Computed values

Nb2AsP(100) slab (Imm2), 10.0 Å thick film by DFT (LDA) => workfunction 4.8 eV
TiVO4(100) slab (P-421m), 4.6 Å thick film by DFT-PBEsol => workfunction 5.2 eV
CeB6(111) slab (Pm-3m), 4.7 Å thick film by DFT-PBEsol => workfunction 4.1 eV; vs lab value: work function = 3.44 eV (single crystal, (111) face, 300 K, field-emission retarding potential)
Al3Ni2, film, in (0001) orientation,, t ≈ 10 Å, outermost Al atoms replaced with Pt by DFT-PBEsol => workfunction 4.6 eV
TiWGe2Si2(110) slab (F222), 8.2 Å thick film by DFT-PBEsol => workfunction 4.3 eV
Ni3Al4 (C2/m), (110) surface, 10.9 Å film by DFT-PBEsol => workfunction 4.3 eV
MoGeSi(001) slab (Cmcm), 9.3 Å thick film by DFT-PBE => workfunction 4.3 eV
SnSi4C3Ge2(11-20) slab (R3m), 7.0 Å thick film by WC => workfunction 4.5 eV